| Formula | Space group | System | Theory | Remark | Maximum zone-center phonon frequency (no LO-TO splitting) [cm-1] | measured |
|---|---|---|---|---|---|---|
| Hf₂TiC₃ (hafnium titanium carbide) | P3̄m1 | - | SevenNet-0 (machine-learned potential) | without LO-TO splitting | 645 | - |
| In₃P₂N | I4̄m2 | - | PBEsol | without LO-TO splitting | 416 | - |
| ZrAlCSi | P4/mmm | - | PBEsol | without LO-TO splitting | 475 | - |
| cubic perovskite SnBaO₃ | - | pressurized to 10 GPa | PBEsol | without LO-TO splitting | 697 | SnBaO3 (cubic perovskite, Pm-3m): highest zone-centre phonon 723 cm⁻¹ (single crystal, LO3 mode, flux-grown, far-IR spectroscopy) |
| xenotime YPO4 | I41/amd | - | PBEsol | without LO-TO splitting | 1031 | highest zone-centre phonon 1058 cm⁻¹ (Raman) |
| inverse perovskite Sr₃NSb | - | - | LDA | without LO-TO splitting | 252 | - |
| osarsite (OsAsS) | P2₁/c | - | PET-OMAD-S (machine-learned potential) | without LO-TO splitting | 466 | - |
| Ni-Al compound NiAl₅ | P4/mmm | - | EAM (force field) | without LO-TO splitting | 292 | - |
| LuBi2O4Br | P4/mmm | - | PET-OMAD-S (machine-learned potential) | without LO-TO splitting | 496 | - |
| CrB-type NbB | Cmcm | +1% uniaxial strain along [010] | PBEsol | without LO-TO splitting | 629 | - |
| CaTa₂O₆ (calcium tantalum oxide) | P3̄1m | - | PBEsol | without LO-TO splitting | 746 | - |
| Ti-Ni-Al compound TiNi₂Al | Fm3̄m | - | PET-OMAD-S (machine-learned potential) | without LO-TO splitting | 321 | - |
| hcp Lu | - | under uniaxial strain of -2% in the [0001] direction | PBE | without LO-TO splitting | 113 | - |
| TiSiC2 | R3m | +2% biaxial strain in the (0001) plane | PBEsol | without LO-TO splitting | 739 | - |
| Ni-Ru-Al compound NiRuAl | P3m1 | - | MACE-MPA-0 (machine-learned potential) | without LO-TO splitting | 335 | - |
| rock-salt ZrC | Fm3̄m | -1.5% (001) biaxial strain | r2SCAN | without LO-TO splitting | 447 | unstrained ZrC (Fm-3m): zone-centre TO phonon 13 THz (zone-centre optical mode, TO and LO not distinguished) |
| W-Ru-Cu-Al compound WRuCuAl₅ | P4/mmm | - | r2SCAN | without LO-TO splitting | 395 | - |
| VTi₂CN₂ | I4/mmm | - | PBEsol | without LO-TO splitting | 699 | - |
| B2 CuPd | - | -2.4% (001) biaxial strain | PBEsol | without LO-TO splitting | 235 | - |
| Au-Ag-In compound AuAgIn | F4̄3m | - | PBE | without LO-TO splitting | 136 | - |
| TiNb₂C₃ (titanium niobium carbide) | P3̄m1 | - | r2SCAN | without LO-TO splitting | 643 | - |
| TiNbMoC₂ (titanium niobium molybdenum carbide) | R3m | - | PET-OMat-S (machine-learned potential) | without LO-TO splitting | 625 | - |
| Ta-Ir-Co compound TaIrCo₂ | P4/mmm | - | PBE | without LO-TO splitting | 236 | - |
| YScGaN₃ (yttrium scandium gallium nitride) | P3m1 | - | PBEsol | without LO-TO splitting | 613 | - |
| HfTiCO | P4/mmm | - | PBEsol | without LO-TO splitting | 582 | - |
| WHfCN | P3m1 | - | PBEsol | without LO-TO splitting | 720 | - |
| L12 Pt3Sn | Pm-3m | - | PET-OMAD-S (machine-learned potential) | without LO-TO splitting | 171 | - |
| GaAlN₂ (gallium aluminum nitride) | P4/mmm | ε = -3% along [001], all other strain components zero | LDA | without LO-TO splitting | 765 | - |
| LuBi2O4I | P4/mmm | - | PBEsol | without LO-TO splitting | 528 | - |
| hcp Ti | - | - | PET-OMAD-S (machine-learned potential) | without LO-TO splitting | 228 | - |
| Ni₃Sc₂S₂ (nickel scandium sulfide) | R3̄m | - | MACE-MPA-0 (machine-learned potential) | without LO-TO splitting | 298 | - |
| Al₃GaSb₂As₂ | P4̄m2 | - | PET-OMat-S (machine-learned potential) | without LO-TO splitting | 350 | - |